Computed values

compound & symmetry & system & theory & remark & electron affinity χ [eV] & experiment \\
\hline
PbMgSe2 & R-3m, no. 166 & (11-20) facet, 8.1 Å thick layer & WC & - & 3.45 & - \\
bronze-phase titania & - & (100) facet, 11.6 Å thick layer & vdW-DF-cx & doubtful: a label or description may not fit the structure that was computed & 4.16 & TiO2 (rutile, P42/mnm): electron affinity 4 eV \\
CaH4CdO4 & - & v_H^× (site 1 of 2) in a sheet, periodic cell with 20 atoms & DFT (PBE) & doubtful & 4.54 & - \\
alpha-zinc diphosphide & - & (001) facet, 13.8 Å thick layer & HSE06@PBE & - & 3.30 & - \\
SnGeSSe & Pmc21, no. 26 & 2D slab, 4 monolayers & HSE06@PBE & doubtful & 4.08 & - \\
MgSiO3 & - & (001) film, about 7 Å thick, with S for the outermost O & HSE06@PBE & - & 3.88 & - \\
InAlPAs & R3m & (11-20) surface, 4.1 Å film & HSE06@PBE & - & 3.36 & - \\
Sc3InAlN5 & Imm2 & (010) surface, 9.0 Å film & HSE06 hybrid DFT & - & 2.45 & - \\
β-gallia & - & (100) facet, 11.9 Å thick layer & HSE06@PBE & - & 4.44 & electron affinity 4 eV (single crystal, (100) face, photoemission spectroscopy) \\
GaInAsSb & R3m & (11-20) surface, 6.5 Å film & DFT (PBEsol) & - & 4.61 & - \\
Mg2SnSiN4 & I-4, no. 82 & (100) facet, 4.7 Å thick layer & DFT (PBEsol) & - & 3.59 & - \\
boron nitride & P-6m2, no. 187 & 2D slab, 2 monolayers & DFT (PBEsol) & doubtful & 1.56 & BN (cubic, F-43m): electron affinity -0.3 eV \\